DFT results

According to PBEsol, Er2Pt2In in P4/mbm has a total magnetic moment per atom of 1.02 μB/atom.

At the G0W0+BSE level, MgLa2HfO6 in R-3 (remark: doubtful) shows a lowest direct exciton binding energy of 0.670 eV, an excitation energy of the lowest-lying bright excitonic state of 6.512 eV and an index of refraction at 589 nm (excitons included) of 2.064.

Measurements on CoPt3 (Pm-3m) find a volume of 14.06 Å³/atom (diffraction). According to r2SCAN, CoPt3 in C2/m (spins parallel) has a V/N of 14.5 Å³ per atom.

In the lab, Fe0.5Ni0.5 (alloy, Fm-3m) shows a saturation moment per atom of 1.69 μB (experimental value quoted from Swartzendruber et al.). At the r2SCAN level, L10 FeNi in P4/mmm shows a total magnetic moment per atom of 1.71 μB/atom.

According to MACE-MPA-0 (machine-learned potential), W3Mo2Ru3 in Pm (at 5 GPa) has a V/N of 14.9 Å³ per atom.

At the HSE06 level, Sc3AlO6 in R3 shows a calculated min. direct gap of 6.348 eV and a median optical transition energy of 10.17 eV.

At the HISS level, Ru6Cd5P in Immm shows a calculated VBM–CBM gap of 0.00 eV.

At the r2SCAN+D3(BJ) level, C3H20N4S10 in Fmm2 shows a lowest optical phonon frequency at Γ (imaginary shown as negative) of 20.91 cm^-1.

At the MS1 level, TiAu4 in I4/m (remark: doubtful: it includes the strain energy of another functional's geometry) shows a formation energy of -0.40 eV per atom.

According to PBEsol, Y2TaP3O in Immm has a V/N of 19.3 Å³ per atom.

At the r2SCAN-L level, RuCoPtPd in Pmmm (on the lattice of FeCoPtPd) shows a total magnetic moment per atom of 0.89 μB/atom.

Measurements on HfO2 (phase not stated) find a density of 10.1 g/cm³. At the HSE06 level, ferroelectric orthorhombic hafnia shows a cell parameter a of 5.245 Å, a b of 5.034 Å, a c of 5.061 Å, a ρ of 10.46 g/cm³, a ⟨dNN⟩ of 2.062 Å and a minimum first-shell distance around O of 2.035 Å.

At the LDA level, MgB2Te4 in I4/m shows a V/N of 24.3 Å³ per atom.

According to vdW-DF2, Pt3Ni2 in P-1 (spins ferromagnetic) has a DOS within ~0.2 eV of EF of 1.600 states/eV per atom, a spin polarization near the Fermi level of -40.89 % and a max. atomic spin moment ms of 0.698 μB.

According to PET-MAD-S 1.6 (machine-learned potential), Na2SrSnSe4 in I-42m has a V/N of 28.9 Å³ per atom.

At the EAM (force field) level, Ni8Ag in I4/mmm shows a bulk modulus K of 147 GPa.